Crystal; Space group; Method; Remark; Result; lab value
Ge4SeS3; P-1; HSE06; -; "theoretical minimum direct band gap 1.69 eV; theoretical SOC-corrected band gap 1.64 eV"; -
Mn2HfS6; P-3m1; HSE06; -; theoretical minimum direct band gap 0.69 eV; -
Li2(BF4)F; I41/amd; r2SCAN; -; theoretical minimum direct band gap 8.71 eV; -
TlLuTe2; R-3m; HSE06; -; theoretical minimum direct band gap 2.07 eV; -
crednerite (CuMnO2); -; HSE06; -; theoretical minimum direct band gap 2.48 eV; -
BiAsS3; Pnma; HSE06; -; theoretical minimum direct band gap 1.18 eV; -
Ca2La2O5; Cmce; HSE06; -; "theoretical minimum direct band gap 4.98 eV; theoretical SOC-corrected band gap 4.95 eV; density 5.48 g cm⁻³; ΔE vs. competing phases 159 meV per atom"; -
Cd2GeS4; I-42m; HSE06; -; "theoretical minimum direct band gap 3.16 eV; theoretical SOC-corrected band gap 3.03 eV"; -
zinc-blende MgS; -; HSE06; -; "theoretical minimum direct band gap 4.53 eV; density 2.06 g cm⁻³; ΔE vs. competing phases 22 meV per atom"; MgS (Fm-3m): density = 2.68 g/cm³ (pycnometry)
Zr4O5N2; I4cm; HSE06; -; "theoretical minimum direct band gap 3.74 eV; theoretical SOC-corrected band gap 3.59 eV"; -
triclinic BiNbO4; -; HSE06; -; "theoretical minimum direct band gap 3.76 eV; theoretical SOC-corrected band gap 3.60 eV"; band gap = 3.36 eV (powder, diffuse reflectance)
Al2Te4O11; P21/c; HSE06; -; "theoretical minimum direct band gap 4.05 eV; theoretical SOC-corrected band gap 3.92 eV"; -
SrCaSiO4; Pnma; HSE06; -; theoretical minimum direct band gap 5.83 eV; -
ordered InSe0.5S0.5; Pmn21; HSE06; -; "theoretical minimum direct band gap 2.13 eV; theoretical SOC-corrected band gap 1.53 eV"; -
ordered In0.5Al0.5Sb; P-4m2; HSE06; -; theoretical minimum direct band gap 1.27 eV; -
Ag2ZnSiO4; Pc; HSE06; -; "theoretical minimum direct band gap 2.34 eV; theoretical SOC-corrected band gap 2.18 eV"; -
AgCd2GaSe4; Cm; HSE06; -; "theoretical minimum direct band gap 0.67 eV; theoretical SOC-corrected band gap 0.64 eV"; "AgCd2GaSe4 (phase not stated): band gap = 1.74 eV (77 K, approximate value); AgCd2GaSe4 (Pmn21): band gap = 1.7 eV (293 K, optical absorption edge)"
GaAl3P4; P-43m; HSE06; -; "theoretical minimum direct band gap 2.31 eV; density 2.78 g cm⁻³; ΔE vs. competing phases 3 meV per atom"; -
Cu2ZnGeTe2S2; C2; HSE06; -; theoretical minimum direct band gap 1.07 eV; -
defect chalcopyrite ZnAl2Te4; -; HSE06; -; theoretical minimum direct band gap 2.56 eV; -
MgAlON; Pca21; HSE06; -; "theoretical minimum direct band gap 4.34 eV; density 3.04 g cm⁻³; ΔE vs. competing phases 77 meV per atom"; -
BaGa2GeS6; P1; r2SCAN; -; theoretical minimum direct band gap 3.25 eV; BaGa2GeS6 (alloy, R3): band gap = 3.23 eV
Ba2GeSb2; P21/c; HSE06; -; "theoretical minimum direct band gap 0.92 eV; theoretical SOC-corrected band gap 0.65 eV"; -
SrZnSnSe4; Ama2; HSE06; -; "theoretical minimum direct band gap 2.68 eV; theoretical SOC-corrected band gap 2.56 eV"; SrZnSnSe4 (orthorhombic): band gap = 2.14 eV
wadsleyite (Mg2SiO4); Imma; HSE06; -; theoretical minimum direct band gap 6.67 eV; Mg2SiO4 (forsterite, Pnma): band gap = 8.7 eV (300 K, normal-incidence specular reflectance)
Li3Nd3Te2O12; Ia-3d; HSE06; 4f levels left out; theoretical minimum direct band gap 5.25 eV; -
KZnInSe3; Cmcm; HSE06; -; "theoretical minimum direct band gap 1.88 eV; theoretical SOC-corrected band gap 1.73 eV"; -
orthorhombic LiMgN; -; HSE06; -; theoretical minimum direct band gap 3.49 eV; LiMgN (alloy, Fm-3m): band gap = 3.2 eV (photoacoustic spectroscopy)
rock-salt BaO; -; HSE06; -; "theoretical minimum direct band gap 3.32 eV; theoretical SOC-corrected band gap 3.28 eV"; smallest direct gap = 3.98 eV (NaCl type, single crystal, 2 K, direct gap at X point), band gap = 4.2 eV (single crystal)
Rb2GeSe3; C2/m; HSE06; -; "theoretical minimum direct band gap 2.57 eV; theoretical SOC-corrected band gap 2.47 eV"; -
rock-salt YN; Fm-3m; HSE06; -; "theoretical minimum direct band gap 1.54 eV; theoretical SOC-corrected band gap 1.06 eV"; smallest direct gap = 1.45 eV (powder, optical absorption edge), band gap = 1.5 eV
RbSnBr3; Pnma; HSE06; -; theoretical minimum direct band gap 3.44 eV; -